Simulation summary

Mg2Au [P4/nmm, No. 129] by r2SCAN meta-GGA → volume per atom 19.8 Å³/atom [experiment: Mg2Au (Pnma): volume = 18.99 Å³/atom (diffraction)]
Li3Ba2NbN4 [C2/c, No. 15] by r²SCAN with the gap of HSE06, with independent particles → n_max at 450 nm 2.62
MgSnO2F2 [Pmmm, No. 47], element: Sn by r²SCAN, harmonic → lowest Γ-point optical phonon frequency (r2SCAN, negative if imaginary) 76 cm⁻¹, frequency of the top phonon branch at Γ at the r2SCAN level, ignoring LO-TO splitting 771 cm⁻¹, lowest phonon frequency at cell-doubling wave vectors from r2SCAN (negative values denote imaginary modes) 45 cm⁻¹, r2SCAN most negative phonon frequency (0 if no imaginary modes) 0 cm⁻¹, maximum phonon frequency (r2SCAN) 776 cm⁻¹, mean phonon wavenumber at the r²SCAN level 347 cm⁻¹
Rb2LiSi4As5Te2 [Cmc21] by DFT-LDA → mass per unit volume 4.14 g/cm3
Au5ZnSi [P4/mmm, No. 123] by r2SCAN meta-GGA → mass per unit volume 14.94 g/cm3, signed distance to the hull of all other phases (positive above) 34 meV/atom, cohesive energy 3.38 eV per atom, density of states at the Fermi energy 0.31 per eV per atom
Sc2(CN2)3 [R-3c, No. 167] by HSE06 hybrid DFT → calculated lowest direct bandgap 4.75 eV, mass per unit volume 2.34 g/cm3, signed distance to the hull of all other phases (positive above) -26 meV/atom
Sr5Ta4O15 [P-3m1] by r²SCAN+rVV10 → calculated band gap 3.51 eV [experiment: band gap = 4.75 eV (powder)]
Ni5GeO8 [R-3m, No. 166] by r²SCAN+U → formation energy per atom -1.25 eV per atom
Y2InGa3O9 [P63cm, No. 185], (11-20) surface plane by r2SCAN meta-GGA → ionization potential 6.20 eV
Mg5SiSb2 [R-3m, No. 166] by r²SCAN+rVV10 → volume per atom 24.1 Å³/atom
MgBe2S3 [Cmc21, No. 36] by HSE06 hybrid DFT → calculated band gap 5.06 eV
Ge7AsTe6 [R-3, No. 148] by revTPSS → volume per atom 24.8 Å³/atom
Gd3W2P3N12 [Ia-3d, No. 230] by r2SCAN meta-GGA (remark: the magnetic order is undecided) → magnetic moment per atom 0.00 μ_B/atom
V7SbO20 [P4/n, No. 85] by derived from perturbation theory for the dielectric response (r²SCAN) → maximum principal-axis Born charge Z* for V 9.11 e, refractive index for light polarised along the slowest principal axis 2.56
Ac2Te3S2 [Cmmm, No. 65] by r2SCAN meta-GGA → volume per atom 30.6 Å³/atom
BiHf4S3 [P-6m2, No. 187] by r2SCAN meta-GGA → mass per unit volume 11.24 g/cm3, cohesive energy 5.79 eV per atom, density of states at the Fermi energy 0.245 per eV per atom